| Formula | Space group | Case | Functional | Remark | Result | experimental value |
|---|---|---|---|---|---|---|
| Hf3Rh3SiGe2 | P-6 | - | PET-MAD-S 1.6 (machine-learned potential) | - | formation energy per atom -0.99 eV per atom | - |
| ordered Hg$_{0.4}$Zn$_{0.6}$S | Cm, #8 | N atom occupying a S lattice site (site 2 of 5), 1-in-15 replacement | r2SCAN meta-GGA | - | ΔE$_{sub}$ 3.47 eV | - |
| Ta$_2$BP | R$\bar{3}$m, #166 | (11$\bar{2}$0) slab, 6.7 Å thick | r2SCAN+rVV10 | - | surface energy 2.85 J/m2 | - |
| Ti3WC2 | Ima2 | B substituting for C (next to 4 Ti and 2 W), 1 in 8 | PET-OMAD-S (machine-learned potential) | - | ΔE$_{sub}$ 0.95 eV | - |
| NaCl-type TlBr | - | neutral native Tl interstitial, cell size N$_{atoms}$ = 32 | DFT (PBE) | - | maximum displacement of a host atom from its unrelaxed position 0.420 angstrom | - |
| MgCd$_2$ZnCo$_2$O$_6$ | Cm, #8 | - | DFT (PBE) | doubtful | density of states within about 0.4 eV of the Fermi energy 0.335 states/eV per atom | - |
| LaYO$_3$ | P$\bar{3}$m1, #164 | (11$\bar{2}$0) slab, 3.8 Å thick | DFT (PBEsol) | - | electron affinity (EA) 1.53 eV | - |
| RuTi | Pm$\bar{3}$m, #221 | (110) slab, 10.7 Å thick | DFT (PBEsol) | doubtful: it includes the strain energy of another functional's geometry | surface energy 2.85 J/m2 | - |
| VCoSi | F$\bar{4}$3m, #216 | - | rSCAN | - | formation energy per atom -0.54 eV per atom | - |
| WMoSeTe$_3$ | P3m1, #156 | - | rev-vdW-DF2 | - | a-axis lattice constant 3.474 angstrom; unit-cell parameter c 13.83 angstrom | - |
| ScCo6InN2 | P4/mmm | neutral N vacancy, 40-atom cell | DFT (PBEsol) | - | mean outward relaxation of the nearest neighbours around the defect -0.011 angstrom; maximum displacement of a host atom from its unrelaxed position 0.061 angstrom | - |
| demicheleite-(I) (BiSI) | - | (010) slab, 4.2 Å thick | PW91 | doubtful: it includes the strain energy of another functional's geometry | surface energy 0.13 J/m2 | - |
| ZrV2 | I41/amd | Hf substituting for Zr, under -1.2% of biaxial strain in the (001) plane, 12.5% Hf | DFT (PBEsol) | - | density of states within about 0.4 eV of the Fermi energy 1.791 states/eV per atom | - |
| HfMoSe3Te | P3m1 | neutral Se-on-Hf antisite, 24-atom cell | SCAN | - | density of states within about 0.4 eV of the Fermi energy 0.223 states/eV per atom | - |
| Li$_2$MgTl | Fm$\bar{3}$m, #225 | - | DFT (PBEsol) | - | a-axis lattice constant 6.668 angstrom | a = 6.796 Å (diffraction) |
| C49 ZrSi$_2$ | - | Zn atom occupying a Si lattice site (next to 4 Si and 4 Zr), 1-in-20 doping, with +1.2% equibiaxial strain parallel to (001) | DFT (PBE) | - | ΔE$_{sub}$ 0.29 eV | - |